DFT results

crystal & space group & system & method & result & expt. \\
\hline
Cd4 Na1 P3 & R-3m & - & HSE & calculated E_g 0.65 eV & Cd4 Na1 P3 (R-3m): band gap 1.0 eV (nanostructure, diffuse reflectance) \\
Rh3 Zn4 & I4/mmm & - & r²SCAN & ρ 10.13 g/cm3; energy relative to competing phases 41 meV per atom; E_coh per atom 3.58 eV/atom; N(E_F) 0.43 per eV per atom & - \\
Cd3 Ga1 O4 & I-42m & - & r²SCAN & r2SCAN resistivity of a square wire of width 8 nm at 300 K, including any spin-orbit correction 63.4 μΩ-cm; electron transport relaxation time τ_tr at 300 K (Drude model, r2SCAN, incl. any SOC correction) 13.8 fs; Ziman resistivity ρ_e-ph at T = 77 K (r²SCAN plus SOC correction, if any) 4.43 μΩ-cm; ħω_p (r2SCAN, incl. any SOC correction) 3.61 eV; d ln ρ_e-ph/dT at T = 300 K (r2SCAN, SOC-corrected where applicable) 0.390 % per K; resistivity anisotropy ρ_max/ρ_min (r2SCAN, with any spin-orbit correction) 1.09 & - \\
Ga1 Mo4 S4 Se4 & F-43m & - & r²SCAN & formation energy -0.84 eV/atom & - \\
In2 O1 Y4 & I4/mmm & temperature: 300 & Boltzmann equation in r²SCAN & mean fractional phonon linewidth ⟨Γ/ω⟩ at T = 300 K from r²SCAN 25.4 % & - \\
Pb3 Sn1 Te4 & R3m & - & r²SCAN+rVV10 & formation energy -0.43 eV/atom & - \\
Gd1 Ge1 Ir1 & Pnma & - & Meep, on r²SCAN & dense-line contrast of the mask 95.9 %; reticle-induced offset in best focus between two pitches 5.6 nm & - \\
Au1 Cd1 Cu1 Si1 Te4 & I-4 & - & r²SCAN+rVV10 & formation energy -0.16 eV/atom & - \\
lead-tin yellow type I (Pb2SnO4) & P42/mbc & - & r²SCAN & r2SCAN-BTE κ_l ∥ a at 300 K 2.47 W/m-K; lattice contribution to the thermal conductivity along b at 300 K (Boltzmann transport, r2SCAN meta-GGA) 2.47 W/m-K; lattice thermal conductivity along the c axis at 300 K (BTE, r2SCAN) 4.39 W/m-K; phonon mean free path at 50% cumulative lattice thermal conductivity at 300 K (BTE, r2SCAN) 46.0 nm; average lattice thermal conductivity κ_L at 300 K without isotope scattering (Boltzmann transport equation, r2SCAN) 3.15 W/m-K; four-phonon (4ph) share of scattering among the phonons responsible for heat transport at 300 K from the Peierls–Boltzmann equation in r2SCAN 17.5 % & - \\
CsCl-type ScAl & - & - & phonons alone in r²SCAN, at 300 K & r2SCAN electron mean free path at 300 K, including any spin-orbit correction 13.7 nm; phonon-limited electrical resistivity at 300 K 14.64 μΩ-cm & - \\
Sb1 Si1 Te3 & R-3 & - & r²SCAN with the gap of HSE06, with independent particles & film extinction coefficient at 365 nm 3.54; Re(ñ) of the film at 365 nm 2.78 & - \\
C1 Hf2 Zn1 & P63/mmc & - & r²SCAN & ρ 11.07 g/cm3; energy relative to competing phases 99 meV per atom; E_coh per atom 6.06 eV/atom; N(E_F) 0.43 per eV per atom & - \\
FeSi-type CrSi & - & - & r²SCAN & average volume per atom 12.3 Å3/atom & volume 12.33 Å³/atom (diffraction) \\
Mg4 Pd1 Y1 & Pmma & - & r²SCAN & phonon-limited resistivity at 300 K along the most conductive direction (r2SCAN, with any spin-orbit correction) 17.24 μΩ-cm & - \\
In1 S4 Zr2 & P2/m & - & r²SCAN & average volume per atom 25.8 Å3/atom & - \\
Zr3Be2B4 & P-62m & - & r²SCAN & width of the photon-energy range with indefinite permittivity 0.00 eV; CIE 1976 a,b chroma 11; lightness L* 68.4; a* (redness/greenness) 11; CIELAB b* 1; smallest eigenvalue of the plasma frequency tensor 4.27 eV & - \\
Br2 Hf1 S2 & C2/m & - & r²SCAN+D4 & bulk elastic modulus 21 GPa & - \\
Ag1 Te2 Y1 & P-421m & - & r²SCAN+rVV10 & max. k_t² 0.6 %; largest d_33 over all crystal orientations 4.0 pC/N; piezoelectric coefficient e_33 along the direction of its maximum 0.28 C m⁻²; highest e31,f of a substrate-clamped film 0.55 C m⁻²; g_33,max 25.6 mV m/N; maximum piezoelectric energy-harvesting FOM (e31,f)²/(ε_0ε_r) 2.1 GPa & - \\
Ca2La8Cr5Ti5O30 & P-1 & - & r²SCAN+U & average volume per atom 11.9 Å3/atom & - \\
Au4 Ge1 O4 & P42/n & - & phonons at Γ and the response to a field (r²SCAN) & DC dielectric constant specified in the AMSET settings 8.7; effective phonon energy for polar optical scattering 48 meV & - \\
Be2 Se1 Te1 & P-4m2 & - & HSE & calculated E_g 2.60 eV & - \\
Ca2 O7 Ta2 & C2/m & - & DD-r²SCANH with spin-orbit coupling & DD-r²SCANH direct–fundamental gap difference E_g,dir − E_g 0.15 eV & - \\
Al2 Mg1 Te4 & I-4 & - & derived from AMSET without the carriers' screening of phonons (r²SCAN's bands fitted to HSE06's, with spin-orbit coupling), and from the phonons' Boltzmann equation (r²SCAN+rVV10) & maximum n-type thermoelectric figure of merit at 300 K using the computed κ_L 0.071 & - \\
Ca3 Mo1 O6 & R-3 & - & r²SCAN, of the electrons alone, at long wavelengths & birefringence 0.050; n 1.999 & - \\